Simulation summary

perovskite CaTiO3 with 2 Sr for Ca and 2 Hf for Ti in 8 formula units, one quasi-random cell, stress-free, space group Cc, pseudocubic axes a ≤ b ≤ c by DFT-PBEsol (remark: not checked against measurements) -> a 3.859 angstrom, b 3.859 angstrom, c lattice parameter 3.938 angstrom, volume per f.u. 58.62 Å³
perovskite (KTaO$_3$)_8 containing 6 substitutional Na at K positions, single SQS, zero stress, space group P42mc, pseudocubic axes a ≤ b ≤ c by DFT-PBEsol (remark: not checked against measurements) -> a 3.920 angstrom, b 3.931 angstrom, c lattice parameter 3.931 angstrom, volume per f.u. 60.57 Å³
perovskite-type SrZrO$_3$ co-doped on the Zr sublattice with 1 Y and 1 Nb per 8 formula units, minimum-energy configuration among those sampled, fully optimized, P$\bar{1}$ symmetry, a ≤ b ≤ c in pseudocubic notation by DFT-PBEsol (remark: not checked against measurements) -> a 4.087 angstrom, b 4.098 angstrom, c lattice parameter 4.101 angstrom, volume per f.u. 68.67 Å³, mean angle subtended at a shared anion by adjacent octahedral cations 154.5 deg, greatest deviation of any interaxial angle from 90° 0.6 deg
zinc blende AlN with Mg on 18.8% of the cation sites and compensating vacancies on 6.25% of the N sites, stress-free, one quasi-random Al39Mg9N45 cell by DFT (r2SCAN) (remark: not checked against measurements) -> lattice constant a 4.458 angstrom
perovskite BaTiO$_3$ with 1 Ba replaced by Sr and 1 Ti by Hf in a supercell of 8 formula units, single SQS, zero stress, space group R3m, pseudocubic axes a ≤ b ≤ c by DFT-PBEsol (remark: not checked against measurements) -> a 4.004 angstrom, b 4.004 angstrom, c lattice parameter 4.004 angstrom, volume per f.u. 64.20 Å³, mean angle subtended at a shared anion by adjacent octahedral cations 173.0 deg, greatest deviation of any interaxial angle from 90° 0.2 deg
rock salt-type Al$_{0.75}$Sc$_{0.25}$N:Ca,Si (2.08% Ca, 2.08% Si, relative to all cations), cell and ions relaxed to zero stress, single Al$_{34}$Sc$_{12}$SiCaN$_{48}$ SQS cell by DFT (LDA) (remark: not checked against measurements) -> lattice constant a 4.151 angstrom
Al$_{0.75}$Sc$_{0.25}$N with 6.25% cation-site Si doping compensated by 2.08% cation-site vacancies in the layered-hexagonal (h-BN-type) phase, layers held planar, film constrained in plane to the (0001) net of the wurtzite phase, equibiaxial strain -2%, alloy modeled by one Al$_{32}$Sc$_{12}$Si$_3$N$_{48}$ SQS by DFT-PBEsol (remark: not checked against measurements) -> lattice constant a 3.154 angstrom, c-axis lattice constant 4.592 angstrom
layered hexagonal phase of Al$_{0.67}$Sc$_{0.33}$N containing zinc at 2.08% and hafnium at 2.08% of the cation sites, constrained to stay flat, cell and ions relaxed to zero stress, single Al$_{30}$Sc$_{16}$HfZnN$_{48}$ SQS cell by DFT (LDA) (remark: not checked against measurements) -> lattice constant a 3.417 angstrom, c-axis lattice constant 4.255 angstrom
NaCl-type AlN with Fe substituting 16.7% of the cations, cell and ions relaxed to zero stress, single Al$_{40}$Fe$_8$N$_{48}$ SQS cell by DFT (LDA) (remark: not checked against measurements; an electronic state is unsure) -> lattice constant a 3.997 angstrom
TiAl (P4/mmm), L1₀ structure by DFT (r2SCAN) -> a 3.975 angstrom, c lattice constant 4.062 angstrom
polar orthorhombic (Pca21) ZrO2 with Al on 6.25% of the cation sites and Cl on 3.12% of the anion sites, stress-free, one quasi-random Zr30Al2O62Cl2 cell by r2SCAN+rVV10 (remark: not checked against measurements) -> lattice constant a 5.326 angstrom, lattice parameter b 5.066 angstrom, c-axis lattice constant 5.098 angstrom
Ta$_3$B$_4$ (Immm) by RPBE -> a 3.1576 angstrom, b 3.3176 angstrom, c lattice constant 14.1268 angstrom; vs measured: a = 3.133 Å (on the paper's own axes)